Computed values

| crystal | space group | system | observed | method | cell volume per atom [A^3/atom] |
|---|---|---|---|---|---|
| HfWN2 | P-6 | (10-10) in-plane biaxial strain of -0.8% | - | DFT (r2SCAN) | 11.4 |
| Hf2TiCrN4 | Imma | Imma-ordered, unlike-pair fraction 62% | - | MACE-MPA-0 (machine-learned potential) | 10.5 |
| NbPO5 | P4/nmm | - | NbPO5 (P4/n): volume 11.97 Å³/atom (diffraction) | DFT (PBEsol) | 12.1 |
| C12H12Br4CuN2 | P-1 | - | volume 12.62 Å³/atom (120 K, diffraction) | rVV10 | 12.2 |
| CrZn | P4/nmm | ↑↑↓↓ | - | DFT (LDA) | 12.1 |
| Co5Al | P-62m | (0001) in-plane biaxial strain of +1% | - | PET-OMat-S (machine-learned potential) | 11.3 |
| PtCu5Al4 | P3m1 | - | - | DFT (r2SCAN) | 13.5 |
| BaRh3Pb2 | P6/mmm | - | - | DFT (PBEsol) | 21.6 |
| FeNi3S4 | P-43m | (001) in-plane biaxial strain of +3% | - | DFT (PBEsol) | 16.7 |
| NbCo3NiAg | R3m | - | - | DFT (PBEsol) | 12.2 |
| CrV2WN4 | P3m1 | P3m1-ordered, unlike-pair fraction 14% | - | DFT (PBEsol) | 8.7 |
| W2SSe2Te | P3m1 | (0001) in-plane biaxial strain of +1.6% | - | SevenNet-0+D3(BJ) (machine-learned potential) | 20.9 |
| CuAuSn8 | C222 | +0.8% biaxial strain in the (010) plane | - | SevenNet-l3i5 (machine-learned potential) | 25.6 |
| Ag7Ni | C2/m | - | - | DFT (PBEsol) | 15.9 |
| PbMgSeTe | P4mm | - | - | DFT (r2SCAN) | 28.9 |
| P | Pa-3 | - | P (Cmce): volume 19.03 Å³/atom (293 K, diffraction) | r²SCAN+rVV10 | 34.8 |
| ZrW2 | P63/mmc | - | ZrW2 (Fd-3m): volume 18.36 Å³/atom (diffraction) | SevenNet-0 (machine-learned potential) | 18.9 |
| TaVSi6C8 | Pm | +1.5% uniaxial strain along [100] | - | MACE-MPA-0 (machine-learned potential) | 11.2 |
| LaRh2O6 | P-31m | (10-10) in-plane biaxial strain of -1.2% | - | DFT (PBEsol) | 13.0 |
| AuSb3O6 | P2/m | - | - | DFT (r2SCAN) | 15.2 |
| Sc2Fe7 | C2/m | - | - | DFT (PBEsol) | 12.8 |
| MgCdSe2 | Amm2 | (100) in-plane biaxial strain of -0.5% | - | PET-OMat-S (machine-learned potential) | 29.7 |
| Zr3AlO | Cmcm | (001) in-plane biaxial strain of +1.5% | - | DFT (r2SCAN) | 17.6 |
| Ca2LiZn3Al4 | P-4m2 | - | - | mBEEF | 19.8 |